First-principles data

## Al4Co5 [I4/mmm]
HSE12s results
density of states within about 0.2 eV of the Fermi level: 0.280 states/eV per atom
spin polarisation near the Fermi level: -38.21 %
largest spin moment on one atom: 1.973 μB

## Co2Se3 [R-3]
MS-PBEl results
density of states within about 0.2 eV of the Fermi level: 0.272 states/eV per atom
spin polarisation near the Fermi level: 26.24 %
largest spin moment on one atom: 1.638 μB

## RhAl2 [I4/mmm]
PBEsol results
density of states within about 0.2 eV of the Fermi level: 0.291 states/eV per atom
mean Fermi velocity: 5.997 10⁵ m/s

## V5Al4 [I4/mmm], (110) in-plane biaxial strain of +1%
PBEsol results
density of states within about 0.2 eV of the Fermi level: 0.593 states/eV per atom
energy relative to the unstrained cell: 2.173 meV/atom
mean in-plane stress, positive in tension: 2.524 GPa

## HfWV2C4 [C2/m]
r²SCAN+D3(BJ) results
density of states within about 0.2 eV of the Fermi level: 0.409 states/eV per atom

## Ni3Pb [Pm-3m]
PBEsol+SOC results
density of states within about 0.2 eV of the Fermi level: 0.731 states/eV per atom

## Ni2AuIn [P4/mmm], +1.5% (100) biaxial strain, out-of-plane dimension fixed
PBEsol results
density of states within about 0.2 eV of the Fermi level: 0.329 states/eV per atom
mean Fermi velocity: 3.739 10⁵ m/s
energy relative to the unstrained cell: 6.724 meV/atom
mean in-plane stress, positive in tension: 5.123 GPa

## Hf2Ir2Co2InGa [P-4m2]
WC results
density of states within about 0.2 eV of the Fermi level: 0.342 states/eV per atom
spin polarisation near the Fermi level: 74.06 %
largest spin moment on one atom: 0.978 μB

## MgAuP [P63/mmc], at 4 GPa
LDA results
density of states within about 0.2 eV of the Fermi level: 0.209 states/eV per atom

## Fe7Sn [I4/mmm]
HSE06 results
density of states within about 0.2 eV of the Fermi level: 0.387 states/eV per atom
spin polarisation near the Fermi level: -41.39 %
largest spin moment on one atom: 2.947 μB

## FePd3Ag [Cmcm]
HSE06 results
density of states within about 0.2 eV of the Fermi level: 0.305 states/eV per atom
spin polarisation near the Fermi level: -38.23 %
largest spin moment on one atom: 3.783 μB

## ScIrFeB2 [I-4m2]
PBEsol results
density of states within about 0.2 eV of the Fermi level: 0.755 states/eV per atom
spin polarisation near the Fermi level: -37.87 %
largest spin moment on one atom: 1.163 μB

## TiCo4Ir3 [I4/mmm], at 9 GPa
GAM results
remark: doubtful
density of states within about 0.2 eV of the Fermi level: 1.409 states/eV per atom
spin polarisation near the Fermi level: -70.72 %
largest spin moment on one atom: 1.830 μB

## Ti2RhCu3Al2 [P3m1]
PBEsol results
density of states within about 0.2 eV of the Fermi level: 0.604 states/eV per atom

## Mo2V2C3 [R3m], at 16 GPa
LDA results
density of states within about 0.2 eV of the Fermi level: 0.558 states/eV per atom

## HfMnCoSn [F-43m]
PBEsol results
density of states within about 0.2 eV of the Fermi level: 0.284 states/eV per atom
mean Fermi velocity: 1.610 10⁵ m/s
shear modulus (Hill average): 102.7 GPa
Young's modulus (Hill average): 260.8 GPa
elastic constant C11: 324.5 GPa
elastic constant C12: 120.7 GPa

## BaZnPbGa2 [Imm2]
HSE06 results
density of states within about 0.2 eV of the Fermi level: 0.210 states/eV per atom

## Co2InAg3Ru4 [Amm2]
PBEsol results
density of states within about 0.2 eV of the Fermi level: 1.067 states/eV per atom
spin polarisation near the Fermi level: -18.97 %
largest spin moment on one atom: 0.936 μB

## MgPtNiIn [F-43m], under 2 GPa
revTPSS results
density of states within about 0.2 eV of the Fermi level: 0.512 states/eV per atom
mean Fermi velocity: 6.691 10⁵ m/s

## 1T-ZrTe2 [P-3m1]
LDA results
density of states within about 0.2 eV of the Fermi level: 0.341 states/eV per atom
mean Fermi velocity: 5.565 10⁵ m/s
shear modulus (Hill average): 24.48 GPa
Young's modulus (Hill average): 59.49 GPa
elastic constant C11: 82.56 GPa
elastic constant C12: 18.36 GPa

## CrRh2 [I4/mmm]
HSE12s results
density of states within about 0.2 eV of the Fermi level: 0.602 states/eV per atom
mean Fermi velocity: 6.521 10⁵ m/s
shear modulus (Hill average): 144.5 GPa
Young's modulus (Hill average): 369.9 GPa
elastic constant C11: 591.9 GPa
elastic constant C12: 110.2 GPa

## fluorite-type SnO2 [Fm-3m]
vdW-DF2 results
density of states within about 0.2 eV of the Fermi level: 0.280 states/eV per atom
mean Fermi velocity: 1.543 10⁵ m/s
shear modulus (Hill average): 45.09 GPa
Young's modulus (Hill average): 123.5 GPa
elastic constant C11: 406.1 GPa
elastic constant C12: 34.52 GPa
lab value: SnO2 (P42/mnm): shear modulus = 101.7 GPa, Young's modulus = 262 GPa (single crystal, Voigt-Reuss-Hill average of ultrasonic elastic constants)

## Co4Al3Ge [P4/mmm], under 10 GPa
r²SCAN results
density of states within about 0.2 eV of the Fermi level: 0.317 states/eV per atom
spin polarisation near the Fermi level: 58.12 %
largest spin moment on one atom: 0.728 μB

## WNb2Pt [Amm2]
LDA results
density of states within about 0.2 eV of the Fermi level: 1.018 states/eV per atom

## ErZrCo2 [Fm-3m]
PBEsol+U results
remark: doubtful: the run may have ended in a false, metastable or unconverged electronic or spin state
density of states within about 0.2 eV of the Fermi level: 3.005 states/eV per atom
mean Fermi velocity: 1.012 10⁵ m/s
spin polarisation near the Fermi level: -75.74 %
largest spin moment on one atom: 2.815 μB

## SmLa2O4Cl [P4/mmm]
r²SCAN results
density of states within about 0.2 eV of the Fermi level: 0.611 states/eV per atom
spin polarisation near the Fermi level: 100 %
elastic constant C11: 134.3 GPa
elastic constant C12: 73.45 GPa
elastic constant C13: 19.53 GPa
elastic constant C33: 73.70 GPa

## Nb6NiBi2 [P-62m], same cell size and shape as Mn6NiBi2
PBEsol results
density of states within about 0.2 eV of the Fermi level: 0.696 states/eV per atom

## CaCo2Sn2 [I4/mmm]
HISS results
density of states within about 0.2 eV of the Fermi level: 0.225 states/eV per atom

## Zr4NiGaN2 [P-6m2], (0001) in-plane biaxial strain of +1.5%
SOGGA results
density of states within about 0.2 eV of the Fermi level: 0.688 states/eV per atom
energy relative to the unstrained cell: 5.781 meV/atom
mean in-plane stress, positive in tension: 3.796 GPa

## AuIn2SnBi [P3m1], +3% (0001) biaxial strain, out-of-plane dimension fixed
r²SCAN results
density of states within about 0.2 eV of the Fermi level: 0.467 states/eV per atom
energy relative to the unstrained cell: 15.85 meV/atom
mean in-plane stress, positive in tension: 2.798 GPa

## Ca8Co [Fm-3m], uniaxial strain ε = -0.75% along [110]
LDA results
remark: doubtful
density of states within about 0.2 eV of the Fermi level: 0.806 states/eV per atom

## Sr2Pd4ZnPb3 [P-4m2]
WC results
density of states within about 0.2 eV of the Fermi level: 0.519 states/eV per atom